| Compound | Space group | Case | Functional | Result | experimental value |
|---|---|---|---|---|---|
| YP<sub>3</sub> | R-3m | - | r2SCAN+rVV10 | net moment 0.00 μB per atom | - |
| Zn<sub>3</sub>PI<sub>3</sub> | Pm | - | hybrid DFT (HSE06) | calculated least direct gap 3.07 eV | - |
| BaH<sub>2</sub>SI<sub>2</sub> | Pnma | - | r2SCAN+rVV10 | energy of formation -1.14 eV per atom | - |
| GaCoFeSi | F-43m | - | DFT (r2SCAN) | net moment 0.00 μB per atom | - |
| Ag<sub>2</sub>TeBr<sub>6</sub> | P-31m | - | r2SCAN+rVV10 | energy of formation -0.41 eV per atom | - |
| Tl<sub>2</sub>YO | P4/nmm | - | DFT (r2SCAN) | net moment 0.00 μB per atom | - |
| Ta<sub>2</sub>BS<sub>2</sub> | P-3m1 | wavelength: 633, thickness: 10 | r2SCAN, for the best-conducting or the mean polarisation | energy of the lowest plasmon for the best-conducting or the mean polarisation 21.94 eV | - |
| CdPdRa | P-62m | - | DFT-PBE | net moment 0.00 μB per atom | - |
| NbNaO<sub>3</sub> | R3c | - | GW (G0W0 from r2SCAN) | calculated band gap 4.60 eV | NbNaO3 (Pbcm): optical gap = 3.5 eV (at an unstated temperature, by electron energy-loss spectroscopy, on a polycrystal) |
| RhRuTc<sub>6</sub> | Pmm2 | - | DFT (r2SCAN) | density 11.72 g/cm³; cohesive energy 6.24 eV/atom; states at Fermi level 0.855 per eV per atom | - |
| LiNaO | P4/nmm | - | hybrid DFT (HSE06) | calculated band gap 4.98 eV | - |
| CdHgAsBr | Pmma | - | r2SCAN+D4 | energy of formation -0.44 eV per atom | - |
| YGaTe2 | R-3m | - | hybrid DFT (HSE06) | calculated band gap 0.19 eV | - |
| BiInSe2S | R3m | - | r2SCAN+rVV10 | volume 26.1 Å³ per atom | - |
| Co<sub>2</sub>UB<sub>2</sub> | I4/mmm | - | DFT (r2SCAN) | energy of formation -0.37 eV per atom | - |
| RbGeAsI<sub>6</sub> | R3 | - | DFT (r2SCAN) | net moment 0.00 μB per atom | - |